DFT results

Calculations on rhombohedral CsCl₂ in R3̄m with GGA-PBE yield a heat of formation of -1.38 eV/atom.

Calculations on Sn2OF5 in C2/m with r²SCAN+rVV10 yield a volume of 14.0 Å3/atom. Experiment gives it a volume of 14.19 Å³/atom (293 K, diffraction).

Calculations on triclinic HgPt₂I₆ in P1̄ (no spin) with r²SCAN+rVV10 yield a computed E_gap of 1.06 eV.

Calculations on RbCaCl3 in R-3 with DD-r²SCANH with spin-orbit coupling yield a computed E_gap of 9.02 eV.

Calculations on triclinic Pr₄Mn₃GeO₁₂ in P1̄ (transition: Curie) with r²SCAN+U linear response, Monte Carlo yield a Curie temperature from linear response of 361 K.

With PBEsol+DMFT at 600 K with a fixed double counting, we obtain for rhombohedral Ti₂Co₄CdSn in R3̄m (double counting: fixed, kelvin: 600) a proportion of states on the magnetic ions at the poorer edge of the DMFT band gap, defined as 0 if the gap is absent or set by a broad band of 0.0 %.

Calculations on monoclinic LuMg₂TaN₄ in C2 with r²SCAN yield a volume of 11.1 Å3/atom.

Calculations on cotunnite-type EuCl₂ with r²SCAN+rVV10 yield a shear modulus G of 18 GPa and an E of 46 GPa.